Computed values

When rhombohedral GaYCO (space group R-3m) is calculated with PBEsol, the average volume per atom is 13.4 Å^3/atom. We ran PET-OMAD-S (machine-learned potential) on rhombohedral ordered Sn0.6Si0.4 (space group R3m) and found that its average volume per atom is 28.3 Å^3/atom. We ran r²SCAN+SOC on tetragonal PtSrGe3 (space group I4mm) and found that its average volume per atom is 20.6 Å^3/atom. When scrutinyite-type tin(IV) oxide is calculated with rev-vdW-DF2, the average volume per atom is 12.5 Å^3/atom. As measured, SnO2 (P42/mnm) has a volume of 11.91 Å³/atom (diffraction). We ran r2SCAN on triclinic ordered MgSn0.5Ge0.5As0.5P1.5 (space group P1) and found that its average volume per atom is 24.1 Å^3/atom. We ran PET-MAD-S 1.6 (machine-learned potential) on FrAtBrCl (space group R3m) and found that its average volume per atom is 40.2 Å^3/atom. When BaNb2F6 (space group P-31m) is calculated with PET-MAD-S 1.6 (machine-learned potential), the average volume per atom is 15.2 Å^3/atom. When tetragonal In2Ni (space group I4/mcm) is calculated with r2SCAN, the average volume per atom is 18.6 Å^3/atom. When Bi2ScInO (space group P4/mmm) is calculated with OFR2, the average volume per atom is 23.0 Å^3/atom. When rhombohedral ordered ZnAl0.5Ga1.5O4 (space group R-3m) is calculated with PBEsol, the average volume per atom is 10.1 Å^3/atom. We ran MACE-MPA-0 (machine-learned potential) on tetragonal Mg2BC2 (space group I4/mmm) and found that its average volume per atom is 11.7 Å^3/atom. We ran PET-OMat-S (machine-learned potential) on tetragonal FeTi5 (space group P4/mmm) and found that its average volume per atom is 15.8 Å^3/atom.